Formula, Symmetry, Case, lab value, Theory, Calculated band gap [eV]
NaMn2N3, "Cmc21, orthorhombic", -, -, DFT-r2SCAN, 0.0
VOF2, "P4mm, tetragonal", -, -, r2SCAN+rVV10, 1.2
LiLuW2O8, P2/c, -, -, DD-r2SCANH with spin-orbit coupling, 6.0
KNi2(PO4)2, R-3, -, -, DFT-r2SCAN, 0.0
SiCl3, C2/m, -, -, r2SCAN+D4, 5.4
ordered Mg0.6Cd0.4Te, "C2, monoclinic", -, -, r2SCANh, 2.8
RbNaCdSe2, "Cccm, orthorhombic", -, -, DFT-HSE06, 2.3
hexagonal WSi2, -, -, "WSi2 (hexagonal, P6222): band gap 0.4 eV (film, thermal gap from intrinsic region above 800 K, metastable phase, sheet resistivity vs temperature)", DFT-HSE06, 0.4
GaAl(BO3)2, R-3, -, -, DFT-PBE, 4.6
RaIn2Te4, "Cccm, orthorhombic", -, -, DFT-HSE06, 1.8
Ag2SbAsS4, "P1, triclinic", -, -, r2SCAN+rVV10, 1.2
Cu3AsS4, "P-43m, cubic", -, Cu3AsS4 (Pmn21): band gap 1.24 eV, DFT-r2SCAN, 0.0
CsAuCl2, "R-3m, rhombohedral", ISPIN = 1, -, r2SCAN+rVV10, 3.5
CsLaCl4, "Cmc21, orthorhombic", -, -, r2SCAN0, 7.0
LiBiS2, "R-3m, rhombohedral", -, -, DFT-HSE06, 2.0
Ga4AlAs5, I-4m2, -, "Al0.2Ga0.8As (alloy, F-43m): band gap 1.76 eV (film, low temperature, -400 mV bias, photocurrent onset)", DFT-r2SCAN, 1.2
RbCoO2, I-42d, -, -, DFT-HSE06, 2.8
Na2ZrSe3, "C2/m, monoclinic", -, -, DFT-HSE06, 2.1
Cs6PtSeI2, "P21/m, monoclinic", -, -, DFT-HSE06, 2.5
LiMgRhAu, "F-43m, cubic", -, -, DFT-r2SCAN, 0.0
MgIn2Te4, "I-4, tetragonal", -, -, an optimally tuned hybrid with spin-orbit coupling, 2.0
RbInSe2, "C2/c, monoclinic", -, -, r2SCANh, 2.9
Ni, -, -, "band gap 0 eV (a metal, no gap)", DFT-r2SCAN, 0.0
Li4GeS4, P-1, -, "Li4GeS4 (orthorhombic, Pnma): band gap 4.13 eV", DFT-r2SCAN, 3.3